Simulation summary

| Compound | Symmetry | System | Functional | Remark | Result | experiment |
|---|---|---|---|---|---|---|
| InAlAsBi | No. 25 | -3% biaxial strain in the (100) plane | GGA-PBEsol | - | unit-cell parameter a 4.449 Å; b 4.280 Å; c-axis length 6.036 Å; D_calc 6.149 g/cc; ⟨dNN⟩ 2.585 Å; shortest As–X distance (X in the first shell) 2.522 Å | - |
| Fe4Zr2Ge5 (iron zirconium germanide) | No. 72 | - | GGA-PBE | - | unit-cell parameter a 7.735 Å; b 16.26 Å; c-axis length 5.242 Å | - |
| MnVCS | No. 156 | +1.2% biaxial strain in the (0001) plane | GGA-PBEsol | - | unit-cell parameter a 2.961 Å; c-axis length 11.27 Å; D_calc 5.822 g/cc; ⟨dNN⟩ 2.154 Å; shortest C–X distance (X in the first shell) 2.054 Å; maximum distance from C to its first-shell neighbors 2.138 Å | - |
| Ge3Si5C4 | Pm | -0.8% biaxial strain in the (100) plane | r²SCAN | - | unit-cell parameter a 4.904 Å; b 2.977 Å; c-axis length 11.09 Å; D_calc 4.172 g/cc; ⟨dNN⟩ 1.926 Å; shortest Si–X distance (X in the first shell) 1.834 Å | - |
| SnMoS2Se2 | No. 10 | - | rev-vdW-DF2 | - | unit-cell parameter a 5.664 Å; b 3.466 Å; c-axis length 6.754 Å; D_calc 5.476 g/cc; ⟨dNN⟩ 2.509 Å; conventional unit cell angle β 92.81 degrees | - |
| CuHfN2 | P3m1 | - | GGA-PBE | - | unit-cell parameter a 3.252 Å; c-axis length 5.201 Å; D_calc 9.414 g/cc; ⟨dNN⟩ 2.026 Å; shortest Cu–X distance (X in the first shell) 1.938 Å; maximum distance from Cu to its first-shell neighbors 2.106 Å | - |
| ordered W0.25Mo0.75N | No. 187 | +3% uniaxial strain along [1-100] | DFT-LDA | - | unit-cell parameter a 2.884 Å; c-axis length 11.21 Å; D_calc 11.06 g/cc; ⟨dNN⟩ 2.136 Å; shortest W–X distance (X in the first shell) 2.118 Å; maximum distance from W to its first-shell neighbors 2.141 Å | - |
| Au9InSn2 intermetallic | No. 3 | +3.6% biaxial strain in the (001) plane | r²SCAN | - | unit-cell parameter a 5.927 Å; b 5.374 Å; c-axis length 7.288 Å; D_calc 15.32 g/cc; ⟨dNN⟩ 2.870 Å; shortest In–X distance (X in the first shell) 2.892 Å | - |
| MnCoSn2O6 (manganese cobalt tin oxide) | No. 146 | -1.5% biaxial strain in the (0001) plane | GGA-PBE | not the ground state | unit-cell parameter a 5.308 Å; c-axis length 14.47 Å; D_calc 6.312 g/cc; ⟨dNN⟩ 2.052 Å; shortest O–X distance (X in the first shell) 2.037 Å; maximum distance from O to its first-shell neighbors 2.353 Å | - |
| Ta2AuAg intermetallic | No. 47 | - | GGA-PBE | - | unit-cell parameter a 2.892 Å; b 4.221 Å; c-axis length 5.771 Å; D_calc 15.72 g/cc; ⟨dNN⟩ 2.882 Å | - |
| ordered Hf0.75Zr0.25O2 | No. 111 | +1.6% biaxial strain in the (001) plane | GGA-PBE | - | unit-cell parameter a 5.183 Å; c-axis length 5.219 Å; D_calc 8.938 g/cc; ⟨dNN⟩ 2.090 Å; shortest Zr–X distance (X in the first shell) 2.094 Å; maximum distance from Zr to its first-shell neighbors 2.094 Å | - |
| TiW4Ru5 | P4/mmm | +2.4% biaxial strain in the (001) plane | r²SCAN | - | unit-cell parameter a 2.938 Å; c-axis length 17.45 Å; D_calc 14.21 g/cc; ⟨dNN⟩ 2.697 Å; shortest W–X distance (X in the first shell) 2.732 Å; maximum distance from W to its first-shell neighbors 2.938 Å | - |
| Ta | No. 229 | at 4 GPa | GGA-PBEsol | - | unit-cell parameter a 3.262 Å; D_calc 17.31 g/cc; ⟨dNN⟩ 2.825 Å; shortest Ta–X distance (X in the first shell) 2.825 Å; maximum distance from Ta to its first-shell neighbors 2.825 Å; volumetric strain -1.870 % | Ta (Im-3m) at ambient pressure: density 16.6 g/cm³ (bulk); Ta (body-centered cubic, Im-3m) at ambient pressure: a = 3.303 Å (293 K) |
| ordered W0.5Mo0.5O3 | No. 129 | +3% biaxial strain in the (001) plane | GGA-PBEsol | - | unit-cell parameter a 5.461 Å; c-axis length 7.763 Å; D_calc 5.390 g/cc; ⟨dNN⟩ 1.848 Å; shortest O–X distance (X in the first shell) 1.749 Å; maximum distance from O to its first-shell neighbors 1.943 Å | - |
| In5Ga3Te3Se5 | No. 8 | -2% uniaxial strain along [010] | PBE+D3(BJ) | - | unit-cell parameter a 34.10 Å; b 3.967 Å; c-axis length 7.075 Å; D_calc 5.524 g/cc; ⟨dNN⟩ 2.609 Å; shortest Te–X distance (X in the first shell) 2.657 Å | - |
| CaAg intermetallic | No. 63 | +1% biaxial strain in the (001) plane | r²SCAN | - | unit-cell parameter a 4.156 Å; b 11.43 Å; c-axis length 4.578 Å; D_calc 4.519 g/cc; ⟨dNN⟩ 3.013 Å; shortest Ag–X distance (X in the first shell) 2.838 Å | CaAg (Cmcm): a = 4.08, b = 11.48, c = 4.65 Å (diffraction, on the paper's own axes) |